Simulation summary

Q: What does r²SCAN give for Lu3PdNi2 (P4/mmm)?
A: The ΔHf is -0.61 eV per atom.

Q: What does TPSS give for the silver gold sulfide AgAuS (Ima2) (remark: doubtful: it includes the strain energy of another functional's geometry)?
A: The ΔHf is 0.08 eV per atom.

Q: What does PET-OMAD-S (machine-learned potential) give for intermetallic Mo4W5 (P-3m1)?
A: The ΔHf is 0.00 eV per atom.

Task: estimate the PET-OMat-S (machine-learned potential) result for intermetallic Zr8Ir5RhPd2 (Cm).
Answer: ΔHf -0.86 eV per atom

Q: What does LDA give for the manganese ruthenium zinc carbide Mn2RuZnC (P4/mmm) (remark: not the ground state)?
A: The ΔHf is 0.07 eV per atom.

Q: What does GGA-PBEsol give for CsMg2Hg2As3 (Pmmm)?
A: The ΔHf is -0.38 eV per atom.

Task: estimate the GGA-PBEsol result for CaTiCl5 (C2/c).
Answer: ΔHf -1.94 eV per atom

Q: What does r²SCAN give for the uranium palladium arsenide UPdAs2 (P4/nmm) (remark: doubtful)?
A: The ΔHf is -0.81 eV per atom.

Q: What does GGA-PBEsol give for Mn6C2O (Cmmm)?
A: The ΔHf is -0.22 eV per atom.

Task: estimate the r²SCAN result for the indium gallium aluminum antimonide In2GaAlSb4 (Amm2).
Answer: ΔHf -0.22 eV per atom

Task: estimate the SevenNet-0 (machine-learned potential) result for BaMgAg2As2O8 (P-3).
Answer: ΔHf -1.59 eV per atom

Q: What does LDA give for Ba3SnO4 (Pmm2) (remark: doubtful: it includes the strain energy of another functional's geometry)?
A: The ΔHf is -2.48 eV per atom.

Task: estimate the PET-OMat-S (machine-learned potential) result for V9Cu (Cmmm).
Answer: ΔHf 0.01 eV per atom

Task: estimate the MACE-MPA-0 (machine-learned potential) result for intermetallic Au7Pd2In2 (Immm).
Answer: ΔHf -0.18 eV per atom

Q: What does MS1 give for intermetallic NiAgCu5 (R3m) (remark: doubtful: it includes the strain energy of another functional's geometry)?
A: The ΔHf is 0.11 eV per atom.

Q: What does MS-PBEl give for SrCu4P3 (P4/mmm)?
A: The ΔHf is -0.34 eV per atom.

Task: estimate the HSE result for intermetallic Ta2PdNi3Al2 (P3m1) (remark: doubtful: it includes the strain energy of another functional's geometry).
Answer: ΔHf -0.49 eV per atom

Q: What does GGA-PBEsol give for intermetallic WCo (Pmma)?
A: The ΔHf is 0.01 eV per atom.

Task: estimate the LDA result for intermetallic Ba2Pd2Ag (C2/c).
Answer: ΔHf -0.50 eV per atom

Q: What does PET-OMAD-S+D3(BJ) (machine-learned potential) give for the indium gallium telluride InGa2Te3 (C2/m)?
A: The ΔHf is -0.24 eV per atom.

Task: estimate the LDA result for Zn3SiS2F6 (P-3m1) (remark: doubtful: it includes the strain energy of another functional's geometry).
Answer: ΔHf -2.17 eV per atom

Q: What does HSE give for intermetallic Mn2FePd9 (P-3m1)?
A: The ΔHf is -0.47 eV per atom.

Q: What does r²SCAN+SOC give for TiSi2-type RuAl2?
A: The ΔHf is -0.77 eV per atom.

Q: What does r²SCAN give for Ti2Ag (I4/mmm)?
A: The ΔHf is -0.06 eV per atom.
Measurements on it find a formation enthalpy of -6.901 kJ/mol (powder, direct synthesis calorimetry).

Task: estimate the HSE result for intermetallic CdTaNi2 (P4/mmm).
Answer: ΔHf -0.14 eV per atom

Task: estimate the TM result for CuAgB2S4 (I-4) (remark: doubtful: it includes the strain energy of another functional's geometry).
Answer: ΔHf -0.28 eV per atom

Q: What does HSE give for Pd8In2SnPbSb4 (Cmmm)?
A: The ΔHf is -0.37 eV per atom.

Task: estimate the PET-MAD-S 1.6 (machine-learned potential) result for the cesium thallium rhodium fluoride Cs2TlRhF6 (Fm-3m).
Answer: ΔHf -2.43 eV per atom

Q: What does SevenNet-0+D3(BJ) (machine-learned potential) give for RbAgSiF6 (P312)?
A: The ΔHf is -2.65 eV per atom.

Q: What does r²SCAN give for intermetallic TiFe3Ga2 (P4/mmm) (remark: doubtful: it relaxed to a cell whose proportions differ from the given one's by over 8%)?
A: The ΔHf is -0.11 eV per atom.

Q: What does MACE-MPA-0 (machine-learned potential) give for the zirconium molybdenum nitride Zr4MoN5 (R-3m)?
A: The ΔHf is -1.42 eV per atom.

Task: estimate the N12 result for the sodium lanthanum zirconium oxide NaLaZr2O6 (C2/c) (remark: doubtful: it includes the strain energy of another functional's geometry).
Answer: ΔHf -3.07 eV per atom